orthorhombic AlGaHgSc (space group #47) was studied in DFT-LDA, where its lowest optical phonon frequency at Γ (imaginary shown as negative) equals 79.73 1/cm.
Within DFT-LDA, Pd2InAl (space group Fm-3m) is found to have an average volume per atom of 15.3 Å³/atom.
trigonal SnGe (space group #164) was studied in WC+SOC, where its calculated band gap Eg equals 0.00 eV.
V2Al (space group I4/mmm) was studied in DFT (PBEsol), where its resistivity ρ at 300 K equals 27.8 μΩ-cm.
Within DFT (PBEsol), cubic Bi4AlIn3 (space group #215) is found to have a polycrystalline shear modulus in the Voigt-Reuss-Hill approximation of 14.72 GPa, a modulus of elasticity (Hill average) of 39.02 GPa, an elastic tensor component C11 of 50.72 GPa, an elastic tensor component C12 of 30.60 GPa, an elastic tensor component C44 of 18.99 GPa and a Voigt-Reuss-Hill Poisson ratio ν_VRH of 0.326.
tetragonal AlAu3Pd4 (space group #139) was studied in r²SCAN+SOC, where its average volume per atom equals 15.6 Å³/atom.
trigonal Pb2SnSSe2 (space group #164) was studied in optB88-vdW (remark: doubtful), where its CBM effective mass equals 0.13 m₀.
Within r2SCAN meta-GGA, tetragonal Ge4As3P (space group #107) is found to have a calculated band gap Eg of 0.00 eV.
TaNbRu4Pt2 (space group I4/mmm) was studied in DFT-LDA, where its average volume per atom equals 14.3 Å³/atom.
rhombohedral Ga5InB2N8 (space group #160) was studied in r2SCAN meta-GGA, where its heat of formation equals -0.40 eV per atom.
Within SevenNet-l3i5 (machine-learned potential), tetragonal Sn2La4Ca2ON (space group #139) is found to have a heat of formation of -1.32 eV per atom.
Within HSE06 hybrid DFT, cubic InOsBa2O6 (space group #225) (remark: not the ground state) is found to have an average volume per atom of 13.9 Å³/atom.
Within LAK, cubic SnPd2Li (space group #225) is found to have a calculated band gap Eg of 0.00 eV.
tetragonal NiCo2W (space group #123) was studied in HSE06 hybrid DFT, where its incompressibility equals 303 GPa.
Within MACE-MPA-0 (machine-learned potential), tetragonal PtVTa2 (space group #123) is found to have a polycrystalline shear modulus in the Voigt-Reuss-Hill approximation of 59.95 GPa, a modulus of elasticity (Hill average) of 164.1 GPa, an elastic tensor component C11 of 260.4 GPa, an elastic tensor component C12 of 167.7 GPa, an elastic tensor component C13 of 183.0 GPa and an elastic tensor component C33 of 298.6 GPa.
monoclinic Ag2YLaSr2Se6 (space group #8) was studied in HISS+SOC, where its calculated Eg^dir equals 1.847 eV.
Within r²SCAN+D3(BJ), monoclinic RhClBr2 (space group #12) is found to have a harmonic mean of the directional hole effective masses of 2.300 m₀ and a highest phonon frequency at q = 0 for the cell used in the calculation of 302.3 1/cm.
Within MACE-MPA-0 (machine-learned potential), cubic AlCr6Ge (space group #200) (in the unit cell of Mo6AlGe) is found to have a lowest optical phonon frequency at Γ (imaginary shown as negative) of 55.34 1/cm.
Hg4Se3Te (space group R3m) (-1.2% biaxial strain in the (11-20) plane) was studied in Stillinger-Weber (force field), where its average volume per atom equals 29.1 Å³/atom.
Within HSE12s, trigonal In2Ir2YMg (space group #164) is found to have a lowest optical phonon frequency at Γ (imaginary shown as negative) of 50.29 1/cm.
tetragonal AgAu (space group #129) was studied in HSEsol, where its calculated band gap Eg equals 0.00 eV.
n = 2 Ruddlesden–Popper Ti2Sr3O7 (biaxially strained by +1.6% in the (001) plane) was studied in DFT (PBEsol), where its ΔE vs. the undeformed cell equals 5.972 meV atom⁻¹ and its avg. in-plane stress (+ = tension) equals 4.543 GPa.
Within DFT (PBEsol), La2YScO6 (space group P-6m2) is found to have an average electronic part of the relative permittivity of 3.846, a directionally averaged long-wavelength refractive index of 1.961 and a ne − no of 0.269.
Within r2SCAN meta-GGA, monoclinic Na2CsSbSe3S (space group #8) is found to have a static dielectric constant κ of 7.2.
CdHgZnSe3 (space group P3m1) was studied in TASK, where its CBM effective mass equals 0.10 m₀.
Within DFT (PBEsol), tetragonal LuSeF (space group #129) (in the unit cell of LaSeF) is found to have a calculated band gap Eg of 1.47 eV.
orthorhombic AlGaIn2Sb4 (space group #25) was studied in TASK, where its calculated Eg^dir equals 0.784 eV.
Within PET-MAD-S 1.6 (machine-learned potential), rhombohedral GaZr2C (space group #166) is found to have an incompressibility of 127 GPa.
Within GW (G0W0@r²SCAN), triclinic CoC2N2S2 (space group #2) is found to have a calculated band gap Eg of 1.56 eV. Measurements on CoC2N2S2 (C2/m) find a band gap of 3.2 eV (powder, diffuse reflectance).
Within HSE06 hybrid DFT, tetragonal RuY2Ca (space group #123) (remark: doubtful) is found to have a mean Fermi velocity ⟨vF⟩ of 4.623 10⁵ m/s.
Within PET-OMAD-S+D3(BJ) (machine-learned potential), trigonal CaSbAsO6 (space group #149) is found to have an average volume per atom of 12.3 Å³/atom.
monoclinic Cu2MgSiTe3Se (space group #8) was studied in r2SCAN meta-GGA, where its average volume per atom equals 26.2 Å³/atom.